| compound | symmetry | functional | remark | result | experiment |
|---|---|---|---|---|---|
| MgCl6 | P-1 | HSE06 | - | calculated least direct gap 3.91 eV | - |
| ScAsO3 | R3c | HSE06 | - | calculated least direct gap 2.24 eV | - |
| cubic CaZrO3 | Pm-3m | r²SCAN0 | - | calculated least direct gap 6.52 eV; calculated band gap with spin-orbit coupling 6.06 eV; density 4.35 g/cm³; energy above competing phases 196 meV/atom | CaZrO3 (perovskite type, Pnma): density = 4.621 g/cm³ (X-ray cell volume) |
| MgBeSi2N4 | I-4 | HSE06 | - | calculated least direct gap 4.83 eV | - |
| LaZrTa3O11 | C2221 | r2SCAN | - | calculated least direct gap 4.31 eV | - |
| δ-K3AlF6 | - | HSE06 | - | calculated least direct gap 8.84 eV | - |
| Li2SnS3 | C2/c | HSE06 | - | calculated least direct gap 2.35 eV | band gap = 2.38 eV |
| La3SbN2 | Pmmn | HSE06 | - | calculated least direct gap 0.18 eV; calculated band gap with spin-orbit coupling 0.20 eV | - |
| Li2BeGeS4 | I-42m | HSE06 | - | calculated least direct gap 3.04 eV; calculated band gap with spin-orbit coupling 3.00 eV | - |
| Na4FeAl3O8 | P1 | HSE06 | - | calculated least direct gap 5.12 eV | - |
| SrSn3S4 | Pm | HSE06 | - | calculated least direct gap 1.18 eV | - |
| Sb4SiS8 | F-43m | HSE06 | - | calculated least direct gap 2.22 eV | - |
| RbAsO2 | Pbcm | HSE06 | - | calculated least direct gap 5.14 eV | - |
| Ca3MgTe4 | Cmmm | HSE06 | - | calculated least direct gap 2.45 eV; calculated band gap with spin-orbit coupling 1.92 eV | - |
| BiSbTe3 | R3m | HSE06 | - | calculated least direct gap 0.64 eV | - |
| InSbS4 | P2/m | HSE06 | - | calculated least direct gap 1.50 eV | - |
| Ba2SnSe3F2 | Pnma | HSE06 | - | calculated least direct gap 2.78 eV | - |
| NaMn2O4 | Pnma | HSE06 | - | calculated least direct gap 2.16 eV | - |
| LuBi(BO3)2 | R-3 | HSE06 | - | calculated least direct gap 5.38 eV | - |
| beta-TeO3 | - | HSE06 | - | calculated least direct gap 3.05 eV | - |
| luzonite Cu3AsS4 | - | HSE06 | - | calculated least direct gap 1.25 eV; calculated band gap with spin-orbit coupling 1.17 eV; density 4.43 g/cm³; energy above competing phases -31 meV/atom | band gap = 1.2 eV, density = 4.4 g/cm³ (luzonite, specific gravity of mineral) |
| Ba3(PO4)2 | R-3m | HSE06 | - | calculated least direct gap 7.02 eV; density 5.19 g/cm³ | density = 5.25 g/cm³ |
| SeS7 | P1 | HSE06 | - | calculated least direct gap 2.72 eV | - |
| ErFeF6 | Fm-3m | HSE06 | 4f levels left out | calculated least direct gap 6.16 eV | - |